ilmenite NiTiO3 [R-3] (-1% uniaxial strain along [0001]) was studied in rigid-ion Morse (force field) (remark: not the ground state), where its volume equals 10.3 Å³ per atom. When unstrained NiTiO3 (R-3) is measured, the volume is 10.08 Å³/atom (diffraction).

BNi₂Rh₄Ti₂ [I4/mmm] was studied in DFT-PBEsol, where its volume equals 12.4 Å³ per atom.

CuGaAl [P4/nmm] was studied in rVV10, where its volume equals 16.7 Å³ per atom.

Al₅As₃P₂ [I4̄m2] was studied in DFT (r2SCAN), where its volume equals 21.9 Å³ per atom.

Fe₃Mn₂ [Fmmm] (at a pressure of 3 GPa) was studied in PET-OMat-S (machine-learned potential), where its volume equals 11.1 Å³ per atom.

Within SCAN+rVV10, Fe₃Mo [I4/mmm] (remark: doubtful: it relaxed to a cell whose proportions differ from the given one's by over 8%) is found to have a volume of 12.4 Å³ per atom.

GaAl2P3 [Imm2] (-1% uniaxial strain along [100]) was studied in DFT (r2SCAN), where its volume equals 20.3 Å³ per atom.

CsCl-type CsI [Pm3̄m] (at a pressure of 1 GPa) was studied in DFT-PBEsol, where its volume equals 42.8 Å³ per atom. As measured, CsI (Pm-3m) at ambient pressure has a volume of 47.62 Å³/atom (diffraction).

CaCd₂Cs₂Se₄ [C2/m] (-1% (010) biaxial strain) was studied in DFT-PBEsol, where its volume equals 30.5 Å³ per atom.

VNbC2 [I41/amd] was studied in PET-OMat-S (machine-learned potential), where its volume equals 10.3 Å³ per atom.

Within PET-OMAD-S+D3(BJ) (machine-learned potential), CdO₁₆W₄Zn₃ [P2] is found to have a volume of 11.1 Å³ per atom.

Within DFT (LDA), BiTeF [P63mc] is found to have a volume of 25.6 Å³ per atom.

LaMg₄Zn₃ [P4/mmm] was studied in HISS, where its volume equals 23.0 Å³ per atom.

Hg2Mg4S3Se3 [P3m1] was studied in hybrid DFT (HSE06), where its volume equals 25.5 Å³ per atom.

ZrSn2Se6 [C2/m] was studied in r²SCAN+D3(BJ), where its volume equals 26.3 Å³ per atom.

In₂O₇Ti₂ [C2/m] was studied in CAM-B3LYP+SOC, where its volume equals 13.6 Å³ per atom.

CaCu₃Si [I4mm] was studied in DFT-PBEsol, where its volume equals 15.9 Å³ per atom.

ramsdellite TiO2 [Pnma] (at 5 GPa) was studied in SCAN+rVV10, where its volume equals 10.6 Å³ per atom. When TiO2 (Pnma) at ambient pressure is measured, the volume is 11.43 Å³/atom (diffraction).

BaSe₂Te [P4mm] was studied in WC, where its volume equals 30.8 Å³ per atom.

Ag4Al3 [Immm] was studied in BEEF-vdW, where its volume equals 17.3 Å³ per atom.

Within DFT (r2SCAN), Ga₂In₂S₅Se [C2] ([100] axis strained uniaxially by -4.5%) is found to have a volume of 20.5 Å³ per atom.

Within DFT (r2SCAN), LiRhTe₂ [R3̄m] is found to have a volume of 23.1 Å³ per atom.

PdSe₂ [Pbca] ([100] axis strained uniaxially by -1%) was studied in DFT (r2SCAN), where its volume equals 20.2 Å³ per atom. As measured, unstrained PdSe2 (Pbca) has a volume of 21.20 Å³/atom (diffraction).

Within DFT (r2SCAN), HfO₃Sr [R3̄] is found to have a volume of 14.8 Å³ per atom.